rVV10 predicts that V2CAs2 [C2/m] has a lattice constant a of 5.210 Å, a lattice constant b of 3.018 Å, a lattice constant c of 9.899 Å, a density of 5.717 g/cm³, a mean distance to the nearest neighbour of 2.288 Å and a mean distance from As to its 3 nearest neighbours of 2.646 Å.

r2SCAN+D3(BJ) predicts that trigonal S5TeZr3 [P3m1] has a lattice constant a of 3.716 Å, a lattice constant c of 18.08 Å, a density of 4.314 g/cm³, a mean distance to the nearest neighbour of 2.599 Å, a shortest distance from Te to its first shell of neighbours of 2.897 Å and a longest distance from Te to its first shell of neighbours of 2.897 Å.

r2SCAN predicts that Si5C [P3m1] has a lattice constant a of 3.598 Å, a lattice constant c of 8.977 Å, a density of 2.516 g/cm³, a mean distance to the nearest neighbour of 2.130 Å, a shortest distance from C to its first shell of neighbours of 1.915 Å and a longest distance from C to its first shell of neighbours of 2.152 Å.

r2SCAN gives orthorhombic BrH4ILi2O2 [Pmm2] (-0.5% uniaxial strain along [001]) a lattice constant a of 4.218 Å, a lattice constant b of 6.200 Å, a lattice constant c of 5.433 Å, a density of 3.000 g/cm³, a mean distance to the nearest neighbour of 1.498 Å and a shortest distance from Li to its first shell of neighbours of 2.031 Å.

When SrAl4O7 (C2/c) is measured, a = 13.039, b = 9.011, c = 5.536 Å (crystal structure refinement, on the paper's own axes). When SrAl4O7 (β, orthorhombic, Cmme) is measured, the density is 4.84 g/cm³ (single crystal, X-ray density, phase prepared at high pressure). r2SCAN gives SrAl4O7 [C2/c] (+1% biaxial strain in the (001) plane) a lattice constant a of 13.19 Å, a lattice constant b of 9.120 Å, a lattice constant c of 5.525 Å, a density of 3.207 g/cm³, a mean distance to the nearest neighbour of 1.815 Å and a shortest distance from Sr to its first shell of neighbours of 2.531 Å.

HSE06 gives triclinic Al2BaSe6Si [P1] (+2.4% biaxial strain in the (010) plane) a lattice constant a of 6.626 Å, a lattice constant b of 6.506 Å, a lattice constant c of 6.899 Å, a density of 4.122 g/cm³, a mean distance to the nearest neighbour of 2.438 Å and a shortest distance from Ba to its first shell of neighbours of 3.486 Å.

r2SCAN predicts that Pb2SnSTe2 [P3m1] (+0.8% biaxial strain in the (0001) plane) has a lattice constant a of 4.483 Å, a lattice constant c of 10.88 Å, a density of 7.195 g/cm³, a mean distance to the nearest neighbour of 3.071 Å, a shortest distance from Te to its first shell of neighbours of 3.114 Å and a longest distance from Te to its first shell of neighbours of 3.351 Å.

r2SCAN predicts that rhombohedral Al2AsB4N5 [R3] has a lattice constant a of 4.991 Å, a lattice constant c of 15.15 Å, a density of 3.692 g/cm³ and a mean distance to the nearest neighbour of 1.641 Å.

rVV10 gives trigonal S2Se2SnV [P-3m1] (-2% biaxial strain in the (0001) plane) a lattice constant a of 3.546 Å, a lattice constant c of 12.09 Å, a density of 4.940 g/cm³, a mean distance to the nearest neighbour of 2.560 Å, a shortest distance from S to its first shell of neighbours of 2.572 Å and a longest distance from S to its first shell of neighbours of 2.572 Å.

Measurements on CaTe (B1, Fm-3m) at ambient pressure find a density of 4.33 g/cm³. r2SCAN gives CaTe [P63/mmc] (at 1.5 GPa, started as NiAs type) a lattice constant a of 4.399 Å, a lattice constant c of 7.561 Å, a density of 4.395 g/cm³, a mean distance to the nearest neighbour of 3.166 Å and a shortest distance from Ca to another atom of 3.166 Å.

r2SCAN predicts that Bi2TlO4F [C2/m] has a lattice constant a of 10.82 Å, a lattice constant b of 3.492 Å, a lattice constant c of 6.796 Å, a density of 9.982 g/cm³, a mean distance to the nearest neighbour of 2.309 Å and a β of the conventional cell of 113.9 °.

When unstrained Ag3PO4 (cubic, P-43n) is measured, the density is 6.37 g/cm³ (298 K). HSE06 gives Ag3PO4 [P-3m1] (+0.5% uniaxial strain along [11-20]) a lattice constant a of 6.830 Å, a lattice constant c of 5.734 Å, a density of 5.980 g/cm³, a mean distance to the nearest neighbour of 1.813 Å, a shortest distance from Ag to its first shell of neighbours of 2.260 Å and a longest distance from Ag to its first shell of neighbours of 2.674 Å.